First-principles data

Compound; Symmetry; Functional; Result; expt.
Cs3Cd2Cl4F3; No. 44; r²SCAN+rVV10 shifted to the HSE06 gap; "n(0) 1.67; high-frequency dielectric constant ε∞ 2.79; n at 589 nm 1.69; birefringence in the long-wavelength limit 0.046; double refraction for 589 nm light 0.051; V-number 46"; -
Fr2Sn(NH2)6; No. 147; r²SCAN shifted to the HSE06 gap; "n(0) 1.73; high-frequency dielectric constant ε∞ 2.98; n at 589 nm 1.76; birefringence in the long-wavelength limit 0.040; double refraction for 589 nm light 0.051; V-number 33"; -
Co(NH3)6(SeCN)Cl2; No. 12; r²SCAN+rVV10 shifted to the HSE06 gap; "n(0) 1.74; high-frequency dielectric constant ε∞ 3.01; n at 589 nm 1.77; birefringence in the long-wavelength limit 0.153; double refraction for 589 nm light 0.169; V-number 33"; -
AgCrTiS4; No. 3; r²SCAN shifted to the HSE06 gap; "n(0) 3.33; high-frequency dielectric constant ε∞ 11.1; n at 589 nm 3.93; birefringence in the long-wavelength limit 0.376; double refraction for 589 nm light 0.881; direct absorption onset at α = 1 μm⁻¹ 1.36 eV"; -
SnMo5O8; No. 14; r²SCAN+U shifted to the HSE06 gap; "n(0) 3.52; high-frequency dielectric constant ε∞ 12.4; n at 589 nm 2.97; birefringence in the long-wavelength limit 0.154; double refraction for 589 nm light 0.285; direct absorption onset at α = 1 μm⁻¹ 0.54 eV"; -
NaMn2CrCl8; No. 10; r²SCAN+U shifted to the HSE06 gap; "n(0) 1.91; high-frequency dielectric constant ε∞ 3.66; n at 589 nm 2.01; birefringence in the long-wavelength limit 0.033; double refraction for 589 nm light 0.073; direct absorption onset at α = 1 μm⁻¹ 2.78 eV"; -
wolframite-type MgMoO4; -; r²SCAN shifted to the HSE06 gap; "n(0) 2.23; high-frequency dielectric constant ε∞ 4.99; n at 589 nm 2.32; birefringence in the long-wavelength limit 0.159; double refraction for 589 nm light 0.183; V-number 19"; MgMoO4 (C2/m): refractive index = 1.84 (powder, at 589 nm, greatest principal value, grain immersion in white light)
Sr5Br8Cl2; P4/n; r²SCAN+rVV10 shifted to the HSE06 gap; "n(0) 1.82; high-frequency dielectric constant ε∞ 3.33; n at 589 nm 1.86; birefringence in the long-wavelength limit 0.015; double refraction for 589 nm light 0.016; V-number 37"; -